Within rMS-RPBEl, Pd3Ag2AuO6 in P2/m is found to have a density of states within about 0.4 eV of the Fermi level of 0.348 states/eV per atom. rhombohedral MgSc2SnO6 in R3, no. 146 (at a pressure of 8 GPa) was studied in r2SCAN, where its change in volume equals -4.212 %. tetragonal ZrPd3 in I4/mmm, no. 139 (constrained to the TaPd3 lattice) was studied in HSE06, where its calculated band gap equals 0.00 eV. When unstrained InGaZnO4 (R-3m) is measured, the band gap is 3.27 eV (powder, optical gap). rhombohedral IGZO (InGaZnO4) in R3m, no. 160 ((0001) in-plane biaxial strain of -2%) was studied in r2SCAN, where its calculated smallest direct gap equals 1.729 eV.